Calculated properties

formula & symmetry & system & method & remark & result & experimental value \\
\hline
LiLaCu4Ge4 & P4mm & - & PBEsol & - & DOS within ~0.2 eV of E$_{F}$ 0.431 states/eV per atom & - \\
rock-salt SrTe & Fm-3m & +1.6% biaxial strain in the (001) plane, other dimensions held & PBEsol & - & directionally averaged hole effective mass (harmonic mean) 0.336 m₀; strain energy E$_{s}$ 5.335 meV per atom; mean biaxial stress (tension positive) 1.395 GPa & - \\
cubic SeZn & - & (001) in-plane biaxial strain of +2.4% & PBEsol0 & - & theoretical direct band gap 2.487 eV & unstrained SeZn (zincblende, F-43m): band gap 2.7 eV (298 K) \\
Co$_{5}$IrMoTa & Amm2 & - & SevenNet-0 (machine-learned potential) & - & bulk modulus 240 GPa & - \\
KTaO3 & Pm-3m & +2.4% biaxial strain in the (111) plane, other dimensions held & PBEsol & - & theoretical direct band gap 2.517 eV & unstrained KTaO3 (Pm-3m): smallest direct gap 4.35 eV (single crystal, spectroscopic ellipsometry) \\
Al$_{3}$Pt$_{5}$ & Pbam & (001) in-plane biaxial strain of -2.4% & PBE & - & DOS within ~0.4 eV of E$_{F}$ 0.287 states/eV per atom & - \\
TaSe2 & P63/mmc & at 2 GPa & PBE+D3(BJ) & - & atomic volume 20.7 A^3/atom & TaSe2 (P63/mmc) at ambient pressure: volume 21.58 Å³/atom (diffraction) \\
BaCa$_{2}$F$_{6}$ & P$\bar{3}$m1 & P3m1 ordered phase, 33% dissimilar pairs & PBEsol & - & E$_{form}$ -3.89 eV per atom & - \\
CdPdSi & Fmmm & - & PET-MAD-S 1.6 (machine-learned potential) & - & atomic volume 17.0 A^3/atom & - \\
4H-CSi & - & +3% axial strain along [0001] at fixed cross-section & r2SCAN & without LO-TO splitting & ω$_{max}$(Γ) 878 cm⁻¹ & unstrained CSi (3-layer polytype, F-43m): highest zone-centre phonon 795 cm⁻¹ (Raman) \\
Al$_{2}$BaGa$_{2}$ & Imm2 & - & PBEsol+D3(BJ) & doubtful: it includes the strain energy of another functional's geometry & E$_{form}$ -0.37 eV per atom & - \\
rock-salt HfC & Fm-3m & -0.8% biaxial strain in the (001) plane & PBE & - & DOS within ~0.2 eV of E$_{F}$ 0.141 states/eV per atom; strain energy E$_{s}$ 2.895 meV per atom; mean biaxial stress (tension positive) -4.717 GPa & - \\
GeMgN$_{2}$ & P3m1 & - & PBEsol & - & atomic volume 12.0 A^3/atom & - \\
GdHgPb & P63/mmc & - & MACE-MPA-0 (machine-learned potential) & - & E$_{form}$ -0.32 eV per atom & - \\
CGeO$_{4}$ & C2 & - & SevenNet-0 (machine-learned potential) & - & G$_{Hill}$ 33.51 GPa; polycrystalline Young's modulus (Hill) 84.68 GPa; Poisson's ratio ν$_{H}$ in the Hill approximation 0.263; longitudinal wave velocity of the polycrystalline aggregate 5.497 km s⁻¹; shear sound speed (polycrystalline) 3.116 km s⁻¹; θ$_{D}$ from the mean sound velocity 451.6 K & - \\
GePb & F$\bar{4}$3m & - & PBEsol & - & atomic volume 31.6 A^3/atom & - \\
ordered Hg$_{0.5}$Zn$_{0.5}$Se$_{0.5}$Te$_{0.5}$ & P3m1 & (11$\bar{2}$0) in-plane biaxial strain of +1.5% & Stillinger-Weber (force field) & without LO-TO splitting & ω$_{max}$(Γ) 287 cm⁻¹ & - \\
Cu$_{3}$Ni & Cmmm & - & PBEsol & - & E$_{form}$ 0.01 eV per atom & - \\
Nb$_{5}$Zr & P2/m & - & PET-OMat-S (machine-learned potential) & - & E$_{form}$ 0.04 eV per atom & - \\
GePb3C3Sn & Pm & - & LAK & - & DOS within ~0.2 eV of E$_{F}$ 0.150 states/eV per atom & - \\
Nb$_{3}$Zr & Cmmm & (001) in-plane biaxial strain of -1.2% & PBE & - & theoretical band gap 0.00 eV & unstrained Zr0.25Nb0.75 (alloy): band gap 0 eV (metallic, no gap) \\
α-PbO2-type GeO$_{2}$ & - & - & HSE06@PBE & - & theoretical direct band gap 3.132 eV & GeO2 (rutile, P42/mnm): band gap 4.68 eV \\
SiGe & Imm2 & - & HSE06@PBE & - & theoretical direct band gap 1.695 eV & - \\
CoNi & Fd$\bar{3}$m & - & PBEsol & - & E$_{form}$ 0.01 eV per atom & - \\